Simulation summary

Compound & Symmetry & System & Theory & Remark & Result & observed \\
\hline
Ac3SbSe3 & R3c & - & HSEsol & - & net moment 0.00 μB per atom & - \\
HfTa2O7 (hafnium tantalum oxide) & P21 & spin-restricted & HSE06 & - & computed least direct gap 5.04 eV; density 8.61 g/cm³ & - \\
Rb3Co2O5 & Ama2 & - & r2SCAN+U & - & density 3.80 g/cm³ & - \\
bismuth zinc titanate & I4mm & - & r2SCAN+rVV10 & - & energy of formation -2.01 eV per atom & - \\
famatinite (Cu3SbS4) & - & - & r2SCAN & - & energy of formation -0.31 eV per atom & formation enthalpy -248 kJ/mol (powder, 298 K, EMF) \\
Ti-Mn-Co compound TiMnCo & Imma & - & PBE & - & volume 12.6 Å³ per atom & - \\
CsGeBr3 & Ama2 & - & r2SCAN+rVV10 & - & density 3.93 g/cm³; energy above competing phases 31 meV/atom; cohesive energy 3.06 eV/atom & - \\
Hf3Pt3Si2 (hafnium platinum silicide) & Cmcm & - & PBE & - & net moment 0.00 μB per atom & - \\
Ca3CdO4 (calcium cadmium oxide) & Cmmm & - & HSE06 & - & computed least direct gap 4.48 eV & - \\
Ba2Ni3O5 (barium nickel oxide) & I-4m2 & - & r2SCAN & - & density 5.98 g/cm³; energy above competing phases 140 meV/atom; cohesive energy 4.97 eV/atom & - \\
DyRu2Si2 (dysprosium ruthenium silicide) & I4/mmm & - & PBE & 4f levels left out & computed band gap 0.00 eV & - \\
thallium monotelluride & P63/mmc & - & r2SCAN+rVV10 & - & computed band gap 0.19 eV & - \\